DFT results

According to r2SCAN+rVV10, neutral magnesium on the chlorine site (next to 2 Mg and 1 Mn) in a sheet of Cl6 Mg2 Mn1 (27-atom cell) (remark: doubtful) has an electron affinity of 3.77 eV.
According to mBEEF, the (110) surface of Hf2CN (P4/nmm) (11.4 Å film) has a work function of 2.83 eV.
At the rVV10 level, a chlorine substitutional on sulfur (site 2 of 2) in orthorhombic S1 Se1 (P212121) (1 in 16) shows a net spin moment of the cell of 1 μB and a largest spin moment on one atom of 0.289 μB.
At the vdW-DF-cx level, the (100) surface plane of orthorhombic Ba2 In1 (Pnma) (7.8 Å film) shows a density of states within about 0.2 eV of the Fermi level of 1.314 states/eV per atom.
According to DFT-PBEsol, an yttrium substitutional on lanthanum (11-fold site) in monoclinic Co1 Ge2 La2 (C2/m) (1 in 12) has a density of states within about 0.4 eV of the Fermi level of 0.818 states/eV per atom.
At the DFT-PBEsol level, orthorhombic Au1 Cu3 (Pmmm) shows a formation energy of -0.02 eV per atom. Experimentally, Au1 Cu3 (phase not stated) has a formation enthalpy of -6.84 kcal/mol (298.15 K).
At the PET-MAD-S 1.6 (machine-learned potential) level, rhombohedral Au4 In2 Sb1 (R-3m) shows a volume of 22.2 Å³ per atom.
At the DFT-PBEsol level, tetragonal Al2 In1 N1 P2 (I-4m2) shows a hole mass (harmonic mean over directions) of 0.184 m_e, a shear modulus (Hill average) of 43.86 GPa, a Young's modulus (Hill average) of 114.5 GPa, an elastic constant C11 of 176.7 GPa and an elastic constant C12 of 69.06 GPa.
At the vdW-DF2 level, Al substituting for Ge in V7Ge (Pm-3) (1 in 4) shows a density of states within about 0.4 eV of the Fermi level of 1.113 states/eV per atom.
At the DFT-PBEsol level, a neutral interstitial carbon atom in hexagonal As4 Rh6 Sr1 (P-6m2) (33-atom cell) shows a density of states within about 0.4 eV of the Fermi level of 0.479 states/eV per atom.
At the DFT-PBEsol level, the (101) surface plane of tetragonal Ge4 Si1 (I41/amd) (11.8 Å film, hydrogen-capped) shows an electron affinity of 3.59 eV.
At the PET-OMat-S (machine-learned potential) level, monoclinic Ca1 La4 Mg1 S3 Se3 (P2/m) shows a shear modulus (Hill average) of 31.02 GPa, a Young's modulus (Hill average) of 80.06 GPa, a highest zone-centre vibration of the computed cell of 269.2 cm⁻¹, an energy of mixing from CaMgLa4S6 and CaMgLa4Se6 in the P2/m structure of 24.32 meV/atom, a Poisson's ratio (Hill average) of 0.290 and a longitudinal speed of sound in a polycrystal of 4.511 km/s.
At the PBEsol+D3(BJ) level, a neutral O interstitial in Ga6N5As (Cm) (24-atom cell) shows a density of states within about 0.4 eV of the Fermi level of 0.034 states/eV per atom.
According to SevenNet-0 (machine-learned potential), the (010) surface plane of orthorhombic Al1 Mg2 Pt3 (Cmmm) (18.5 Å film) has a surface energy of 1.33 J/m².
At the DFT (r2SCAN) level, a neutral nitrogen vacancy defect (site 1 of 2) in hexagonal C1 N1 Nb2 (P-6m2) (48-atom cell, from the pure elements) shows a formation energy of 3.94 eV.
According to r2SCAN+SOC, a neutral silicon vacancy defect in tetragonal Ir2 Si2 Sr1 (I4/mmm) (45-atom cell, from the pure elements) (remark: doubtful: it includes the strain energy of another functional's geometry) has a formation energy of 3.38 eV.
At the hybrid DFT (HSE06) level, a neutral yttrium vacancy defect (next to 4 Ni and 4 Ru) in tetragonal Ni3 Ru1 Y4 (P4/mmm) (32-atom cell) shows a density of states within about 0.4 eV of the Fermi level of 0.492 states/eV per atom.
According to DFT (r2SCAN), LaYCu2S2Te2 (Pc) has a hole mass (harmonic mean over directions) of 0.379 m_e, a shear modulus (Hill average) of 31.76 GPa, a Young's modulus (Hill average) of 82.03 GPa, an energy of mixing from YCuSTe and LaCuSTe in the P21/c structure of 7.218 meV/atom, a Poisson's ratio (Hill average) of 0.291 and a longitudinal speed of sound in a polycrystal of 4.190 km/s.
According to DFT-PBEsol, NaCu4Se4 (P-3m1) has a volume of 18.8 Å³ per atom.
At the PBEsol+DMFT level, neutral scandium on the titanium site in monoclinic Co1 Sc1 Si2 Ti1 (C2/m) (30-atom cell) shows a largest lasting moment of a d shell in the paramagnet of 0.164 μB and a largest instantaneous moment of a d shell of 1.646 μB.
According to DFT (r2SCAN), the (110) surface plane of half-Heusler ZrRuSb (19.9 Å film) has a work function of 3.90 eV.
At the HSE03 level, a film, in (0001) orientation, of Co1 Cu4 (about 10 Å thick ({111} on the underlying cubic axes), with Ru for the outermost Cu) (remark: doubtful) shows a work function of 5.62 eV.
At the hybrid DFT (HSE06) level, monoclinic Ag2 Ga2 S3 Te1 (C2) shows a calculated widest gap near the Fermi level of 1.931 eV and a calculated gap between filled and empty levels of 1.931 eV.
At the hybrid DFT (HSE06) level, ZrNi6Ge6 (P-31m) shows a density of states within about 0.4 eV of the Fermi level of 0.429 states/eV per atom.
According to DFT-PBEsol, stannite Cu2CdSnTe4 has a calculated widest gap near the Fermi level of 0.361 eV and a calculated gap between filled and empty levels of 0.000 eV.
At the MACE-MPA-0 (machine-learned potential) level, orthorhombic Co4 Fe1 Pt5 (Pmmm) shows a shear modulus (Hill average) of 105.8 GPa, a Young's modulus (Hill average) of 274.9 GPa, a Poisson's ratio (Hill average) of 0.300, a longitudinal speed of sound in a polycrystal of 4.898 km/s, a transverse speed of sound in a polycrystal of 2.619 km/s and an elastic Debye temperature of 364.5 K.
At the DFT-PBEsol level, the (110) surface of Ta3W5 (P4/mmm) (6.8 Å film) shows a surface energy of 3.40 J/m².
At the DFT (r2SCAN) level, a neutral scandium vacancy defect (site 2 of 2) in hexagonal Au1 Sc1 Si1 (P-6m2) (24-atom cell, from the pure elements) shows a formation energy of 2.81 eV.
At the DFT-PBEsol level, rhombohedral Au4 Br8 Li3 Na1 (R-3m) shows a hole mass (harmonic mean over directions) of 1.430 m_e and an energy of mixing from LiAuBr2 and NaAuBr2 in the R-3m structure of 6.928 meV/atom.
According to DFT-PBEsol, the (010) surface of MgIn2 (Cm) (5.0 Å film) (remark: doubtful) has a density of states within about 0.2 eV of the Fermi level of 0.346 states/eV per atom.
At the PET-MAD-S 1.6 (machine-learned potential) level, orthorhombic Ag6 Ba3 Ga8 Pd2 Sr1 (Fmm2) shows a transverse speed of sound in a polycrystal of 1.713 km/s and an elastic Debye temperature of 202.8 K.
According to DFT-PBEsol, monoclinic Ca1 Ge1 Pt1 (P21/c) has a volume of 20.2 Å³ per atom. Experiment gives Ca1 Ge1 Pt1 (Pnma) a volume of 19.59 Å³/atom (diffraction).